[DFT-HSE06] aragonite-type praseodymium borate (remark: 4f levels left out): calculated smallest valence-to-conduction band separation at the same k-point = 6.35 eV
[r2SCAN+rVV10] antiperovskite Ba3SnO (Pm-3m): mean absorption cross section per unit volume of a small sphere in water at wavelengths from 400 to 700 nm = 18.9 μm² per μm³
[DFT-r2SCAN] Cs3KSnO4 (P21/c): K0 = 33 GPa
[DFT-r2SCAN] Au3Si4P4H (R3m): magnetization M = 0.0 μB/atom
[DFT-r2SCAN] CdSiSb2(100) surface (I-42d): E_surf = 0.6 J/m^2
[B3LYP] germanium dioxide (C2/m): cell volume per atom = 13 Å³ per atom; vs experiment: GeO2 (P42/mnm): volume 9.20 Å³/atom (diffraction)
[DFT-r2SCAN] sodium zinc antimonide (Pbca): modulus of rigidity (G) = 29 GPa, E = 71 GPa
[DFT-r2SCAN] ThOs4As9P3 (R3): cell volume per atom = 18 Å³ per atom
[DFT-HSE06] Ca3Ta2Nb4O12 (Pmc21): calculated electronic band gap = 0.0 eV
[DFT-PBEsol] Rb6BaSnNb6O21 (R3): mass per unit volume = 5.90 g cm⁻³, energy above the convex hull of competing phases = 24 meV per atom
[strained cells' stresses (r2SCAN+rVV10)] RuSbAs (P21/c), temperature: 600, bands: hse06, carriers: electrons, doping: 19: longitudinal elastic modulus (AMSET input) = 282 GPa
[a fit to the RPA's screening (on r2SCAN's bands)] cubic perovskite strontium lithium hydride: screening parameter μ = 1.24 Å⁻¹
[Boltzmann equation in the hybrid HSE06] HgGa2O4 (Pnma), temperature: 300: HSE06 lattice thermal conductivity κ_lat at room temperature, averaged over x, y and z = 6.97 W/m-K, lattice thermal conductivity along the least conductive direction at room temperature (BTE, HSE06) = 3.62 W/m-K, κL anisotropy (max/min) at room temperature from the HSE06 phonon BTE = 3.61, mode-averaged phonon linewidth normalized by frequency at room temperature with the HSE06 hybrid functional = 2.0 %, κC/(κP + κC) at room temperature (phonon BTE, HSE06) = 6.00 %
[r2SCAN+rVV10] chalcopyrite Ga0.5Al0.5As(102) surface: E_vac − E_VBM = 5.4 eV
[DFT-r2SCAN] ZnMoN2 (P63mc), no spin: mass per unit volume = 7.52 g cm⁻³, E_coh = 4.59 eV per atom
[DFT-r2SCAN] Fe2Al2SiTe2 (R-3m): formation energy from the elements = -0.3 eV per atom
[DFT-HSE06] Tl2GaGe2Si2BO12 (C2/c): calculated smallest valence-to-conduction band separation at the same k-point = 5.60 eV
[r2SCAN+rVV10] ordered In0.5Ga0.5Se (P-6m2), temperature: 300: maximum over directions of the lattice thermal conductivity (LTC) at room temperature using r²SCAN with a dispersion correction = 13.4 W/m-K, κL (avg., isotopically pure, 300 K, r2SCAN-BTE) = 9.52 W/m-K, τ_4ph⁻¹/τ_tot⁻¹ for heat-carrying modes (r2SCAN-BTE, T = 300 K) = 11.8 %, thermal-conductivity-weighted median phonon mean free path at room temperature from r2SCAN BTE calculations = 80.0 nm, r2SCAN phonon thermal conductivity in the a direction at room temperature from Boltzmann transport theory = 13.45 W/m-K, r2SCAN lattice thermal conductivity κL in the b direction at room temperature from the phonon Boltzmann equation = 13.45 W/m-K
[DFT-HSE06] BaCo(SO4)2 (R-3): calculated smallest valence-to-conduction band separation at the same k-point = 5.03 eV, mass per unit volume = 4.15 g cm⁻³
[DFT-r2SCAN] Zr8ON6(100) surface (Fm-3m): E_surf = 1.5 J/m^2
[phonons at Γ and the response to a field (r2SCAN+rVV10)] Bi2In4S9 (P21/m): relative permittivity εr (static, AMSET input) = 29.8, effective polar phonon frequency in energy units = 23 meV
[r2SCANh] HgSi2O5 (P21/c): cell volume per atom = 15 Å³ per atom
[DFT-r2SCAN] Hf2TiO6 (P42/mnm): formation energy from the elements = -3.6 eV per atom
[r2SCAN+U] PbCu2Ge2O7 (Cmcm): cell volume per atom = 15 Å³ per atom